{"formula": "Ag3Pd", "sg": "P6_3/mmc, #194", "xc": "GGA-PBEsol", "volume [Å³ per atom]": 16.1}
{"formula": "OsTl2", "sg": "I4/mmm, #139", "xc": "TM", "volume [Å³ per atom]": 21.0}
{"formula": "LuMgNS", "sg": "P4/mmm, #123", "xc": "HSE", "calculated smallest direct gap [eV]": 2.033}
{"formula": "AuCsO2", "sg": "C2/m, #12", "xc": "SevenNet-0+D3(BJ) (machine-learned potential)", "volume [Å³ per atom]": 21.2}
{"formula": "Bi2HgInP2", "sg": "Pm, #6", "case": "in the InHgBi2As2 lattice", "xc": "r2SCAN+SOC", "remark": "doubtful: the cells may differ in a second way, such as a distortion that only some of them made, so their differences needn't come from the stated change", "density of states within about 0.2 eV of the Fermi level [states/eV per atom]": 0.416}
{"formula": "BeGeSb2", "sg": "I-42d, #122", "xc": "r²SCAN", "remark": "doubtful: the gap is so narrow that the bands may be inverted", "hole mass (harmonic mean over directions) [m_e]": 0.136}
{"formula": "Cd2S3Sn2Te", "sg": "Amm2, #38", "case": "in the Pb2Sn2S3Te lattice", "xc": "LDA", "calculated band gap [eV]": 0.00}
{"formula": "CuMgSr2", "sg": "P4mm, #99", "xc": "r²SCAN", "density of states within about 0.2 eV of the Fermi level [states/eV per atom]": 0.530, "mean Fermi velocity [10⁵ m/s]": 5.076, "Drude plasma energy (mean over directions) [eV]": 3.900, "Drude plasma energy (in the basal plane) [eV]": 3.757, "Drude plasma energy (along c) [eV]": 4.173, "resistivity times mean free path, ρλ (mean over directions) [10⁻¹⁶ Ω m²]": 20.24}
{"formula": "rhenium triboride", "sg": "R-3m, #166", "xc": "GGA-PBEsol", "density of states within about 0.2 eV of the Fermi level [states/eV per atom]": 0.336}
{"formula": "Nb3Pt2Ta3", "sg": "Pmm2, #25", "xc": "GGA-PBEsol", "volume [Å³ per atom]": 16.9}
{"formula": "Ca3Mg", "sg": "P6_3/mmc, #194", "xc": "HSE", "remark": "doubtful: it includes the strain energy of another functional's geometry", "formation energy [eV per atom]": 0.01}
{"formula": "Cd3S2Se4Sn3", "sg": "P-3m1, #164", "xc": "HSE", "volume [Å³ per atom]": 24.1}
{"formula": "AlGaMgSSeTe2", "sg": "P1, #1", "xc": "GGA-PBEsol", "static dielectric constant": 10.1}
{"formula": "InTeS", "sg": "Cmcm", "case": "at 4.5 GPa", "xc": "MACE-MPA-0 (machine-learned potential)", "remark": "without LO-TO splitting", "highest zone-center phonon frequency [cm⁻¹]": 257}
{"formula": "AgLa2Mg", "sg": "Amm2, #38", "xc": "GGA-PBEsol", "lowest optical phonon at the zone centre (negative if imaginary) [cm⁻¹]": 64.94}
{"formula": "Ba4PbTe5", "sg": "I4/mmm, #139", "xc": "r²SCAN", "remark": "without LO-TO splitting", "highest zone-center phonon frequency [cm⁻¹]": 129}
{"formula": "Cd3MgO4", "sg": "Pmmm, #47", "xc": "GGA-PBEsol", "remark": "without LO-TO splitting", "highest zone-center phonon frequency [cm⁻¹]": 475}
{"formula": "iron disilicide", "sg": "I4/mcm, #140", "xc": "r²SCAN", "remark": "not the ground state", "density of states within about 0.2 eV of the Fermi level [states/eV per atom]": 0.293, "spin polarisation near the Fermi level [%]": -10.36, "largest spin moment on one atom [μB]": 1.359}
{"formula": "Al3BN4", "sg": "P-43m", "case": "at 6 GPa", "xc": "GGA-PBEsol", "calculated smallest direct gap [eV]": 3.262}
{"formula": "MoRuV2", "sg": "Fm-3m, #225", "xc": "vdW-DF2", "calculated band gap [eV]": 0.00}
{"formula": "B2H2O3Sn", "sg": "P31m, #157", "xc": "RPA@r2SCAN", "formation energy [eV per atom]": -1.50}
{"formula": "nickel monogermanide", "sg": "P4/nmm, #129", "case": "-1.5% biaxial strain parallel to (110)", "lab value": "unstrained NiGe (Pnma): volume = 13.40 Å³/atom (diffraction)", "xc": "PET-MAD-S 1.6 (machine-learned potential)", "volume [Å³ per atom]": 12.8}
{"formula": "MgO6TeTi", "sg": "P312, #149", "xc": "LDA", "remark": "doubtful: it includes the strain energy of another functional's geometry", "formation energy [eV per atom]": -2.45}
{"formula": "AuCdNiSr", "sg": "R3m, #160", "case": "+3% biaxial strain parallel to (11-20)", "xc": "GGA-PBEsol", "density of states within about 0.2 eV of the Fermi level [states/eV per atom]": 0.476, "mean Fermi velocity [10⁵ m/s]": 5.252, "mean in-plane stress, positive in tension [GPa]": 1.971}